{"formula": "monoclinic TiMn3RuP4", "sg": "P21/m, monoclinic", "xc": "r²SCAN+rVV10", "volume [Å³ per atom]": 13.9}
{"formula": "Sr2CrOsO6", "sg": "R-3", "case": "(01-15) surface", "xc": "r²SCAN+U", "remark": "may be polar", "surface formation energy [J/m^2]": 1.51}
{"formula": "SrMnO2(SO4)", "sg": "P-1", "xc": "r²SCAN+U", "remark": "the magnetic order is undecided", "highest magnetic moment on any atom [μB]": 2.59, "volume magnetization μ0M [T]": 0.17, "energy by which FM order is favored over the best competing order [meV per magnetic atom]": -8}
{"formula": "rock-salt lead selenide", "sg": "Fm-3m, cubic", "xc": "r²SCAN+rVV10", "volume [Å³ per atom]": 28.9, "observed": "volume = 28.45 Å³/atom (120 K, diffraction)"}
{"formula": "Pd2TiO6", "sg": "P2/m", "xc": "r²SCANh", "calculated energy gap [eV]": 1.04}
{"formula": "triclinic LiMnOs3", "sg": "P-1, triclinic", "xc": "DFT-r2SCAN", "highest magnetic moment on any atom [μB]": 3.77, "volume magnetization μ0M [T]": 0.00, "magnitude of the spin polarisation P at the Fermi energy [%]": 0.00, "energy by which FM order is favored over the best competing order [meV per magnetic atom]": -241}
{"formula": "Co2As", "sg": "Pnma", "case": "double counting: fixed, kelvin: 600", "xc": "PBEsol+DMFT at 600 K with a fixed double counting", "share of the density of states projected onto magnetic ions at the poorer gap edge in dynamical mean-field theory (0 if there is no gap or a wide band sets it) [%]": 0.00}
{"formula": "monoclinic Zn3VO5", "sg": "C2, monoclinic", "xc": "r²SCAN+U", "ρ_calc [g cm⁻³]": 5.80, "energy above the lowest-energy combination of other phases [meV/atom]": 84}
{"formula": "rhombohedral GaSnO2", "sg": "R-3m, rhombohedral", "xc": "DFT-r2SCAN", "magnetic moment per atom [μ_B/atom]": 0.00}
{"formula": "tetragonal Fe5B3", "sg": "I4/mcm, tetragonal", "case": "(213) face", "xc": "DFT-r2SCAN", "surface formation energy [J/m^2]": 2.59}
{"formula": "rhombohedral YCuO3", "sg": "R-3c, rhombohedral", "xc": "r²SCAN+U", "highest magnetic moment on any atom [μB]": 0.84, "volume magnetization μ0M [T]": 0.00, "energy by which FM order is favored over the best competing order [meV per magnetic atom]": -239.5}
{"formula": "cubic Nb3In", "sg": "Pm-3n, cubic", "case": "(210) face", "xc": "DFT-r2SCAN", "surface formation energy [J/m^2]": 1.95}
{"formula": "tetragonal Cs2SnI4Cl2", "sg": "I4/mmm, tetragonal", "xc": "DFT-r2SCAN", "ρ_calc [g cm⁻³]": 4.21, "energy above the lowest-energy combination of other phases [meV/atom]": 22, "E_coh per atom [eV/atom]": 2.66}
{"formula": "rhombohedral Zr3Ag2B4", "sg": "R-3m, rhombohedral", "case": "plane: (0 0 1), along: 1 0 0", "xc": "DFT-r2SCAN", "ideal strength τ_max for (001)[100] shear [GPa]": 1.8, "critical shear strain γc at peak stress [%]": 5}
{"formula": "rhombohedral AlNbO3", "sg": "R-3, rhombohedral", "xc": "DFT-r2SCAN", "remark": "the magnetic order is undecided", "magnetic moment per atom [μ_B/atom]": 0.00}
{"formula": "TaRh", "sg": "P4/mmm", "xc": "DFT-r2SCAN", "ρ_calc [g cm⁻³]": 15.10, "E_coh per atom [eV/atom]": 7.20, "N(EF) [per eV per atom]": 0.706}